Cd4Hg2SeS5 (P3m1) by GGA-PBEsol → formation energy -0.48 eV per atom
monoclinic InSe (C2/m, monoclinic) by DFT-LDA (remark: doubtful: it includes the strain energy of another functional's geometry) → formation energy -0.51 eV per atom; vs expt.: InSe (phase not stated): formation enthalpy = -118 kJ/mol (powder, 298.15 K, uncertainty 13 kJ/mol, auxiliary data not documented, oxygen combustion calorimetry)
vacancy-ordered double perovskite Cs2SnI6 by PET-OMAD-S (machine-learned potential) → formation energy -1.08 eV per atom
InGaO3 (R32, rhombohedral) by GGA-PBE → formation energy -1.62 eV per atom
Li2SnF6 (P-31m, trigonal) by r2SCAN+D3(BJ) → formation energy -3.02 eV per atom
CuPt-ordered In0.5Ga0.5Sb (R3m, rhombohedral) by PBE+D3 (remark: doubtful: it includes the strain energy of another functional's geometry) → formation energy -0.12 eV per atom
MnP-type PtGe (Pnma) by r²SCAN (remark: doubtful: it includes the strain energy of another functional's geometry) → formation energy -0.48 eV per atom; vs expt.: formation enthalpy = -90.79 kJ/mol (direct synthesis calorimetry)
ScTaO4 (Cmc21, orthorhombic) by r²SCAN → formation energy -3.36 eV per atom
PdTeSe (P3m1, trigonal) by GGA-PBEsol → formation energy -0.36 eV per atom
ordered Sn1.5Ge1.5N4 (P-6, hexagonal) by PET-OMat-S (machine-learned potential) → formation energy 0.12 eV per atom
Ca2Au2Pb (P4/mbm, tetragonal) by PBE+D3(BJ) (remark: doubtful: it includes the strain energy of another functional's geometry) → formation energy -0.70 eV per atom
Fe5Rh4Co (P4/m, tetragonal) by MACE-MPA-0 (machine-learned potential) → formation energy -0.05 eV per atom
MoReS4 (Cm, monoclinic), free-standing 2D crystal, 1L by GGA-PBE (remark: doubtful: it includes the strain energy of another functional's geometry) → formation energy -0.63 eV per atom
ordered TiSi0.5Ge1.5 (C2, monoclinic) by PET-OMat-S (machine-learned potential) → formation energy -0.44 eV per atom
BiSbSeTe2, free-standing 2D crystal by r²SCAN → formation energy -0.25 eV per atom
KAu4Ge2 (I4/mcm, tetragonal) by r²SCAN (remark: doubtful: it includes the strain energy of another functional's geometry) → formation energy -0.08 eV per atom
Sn2SSe3 (C2/m), sheet, 1 layer by PBE+D3(BJ) → formation energy -0.31 eV per atom
ordered SnMo0.5W0.5O5 (Pm, monoclinic) by DFT-LDA (remark: doubtful: it includes the strain energy of another functional's geometry) → formation energy -1.93 eV per atom
thortveitite-type Mg2As2O7 (C2/m, monoclinic) by r²SCAN (remark: doubtful: it includes the strain energy of another functional's geometry) → formation energy -2.07 eV per atom
ordered SrZr0.5Ti0.5O3 (Fm-3m, cubic) by GGA-PBE → formation energy -3.21 eV per atom
Mg3S2Te (P31m) by PET-MAD-S 1.6 (machine-learned potential) → formation energy -1.44 eV per atom
ordered WSe1.5S0.5 (Cm, monoclinic) by MACE-MPA-0+D3(BJ) (machine-learned potential) → formation energy -0.67 eV per atom
ordered RuCl1.5Br1.5 (Amm2, orthorhombic) by DFT-LDA (remark: doubtful: it includes the strain energy of another functional's geometry) → formation energy -0.66 eV per atom
fluorite-type CoSi2 by r²SCAN → formation energy -0.42 eV per atom; vs expt.: formation enthalpy = -102.9 kJ/mol, or -0.3555 eV/atom
CdAsP (I212121) by GGA-PBEsol → formation energy -0.05 eV per atom
Cr3Fe2 (C2/m, monoclinic) by DFT-LDA → formation energy 0.05 eV per atom
alumotantite (AlTaO4) by SevenNet-0 (machine-learned potential) → formation energy -2.96 eV per atom
Ga2Al2NP3 (Cm) by RPBE (remark: doubtful: it includes the strain energy of another functional's geometry) → formation energy -0.52 eV per atom
SnSSe (P3m1), sheet, 1 layer by LDA+SOC (remark: doubtful: it includes the strain energy of another functional's geometry) → formation energy -0.37 eV per atom
VWO4 (Pc, monoclinic) by GGA-PBEsol (remark: doubtful: it includes the strain energy of another functional's geometry) → formation energy -2.16 eV per atom
TiMnGa2 (Pmmm, orthorhombic) by MACE-MPA-0 (machine-learned potential) → formation energy -0.31 eV per atom
Fe8CoNi7 (P2/m, monoclinic) by GGA-PBEsol → formation energy -0.04 eV per atom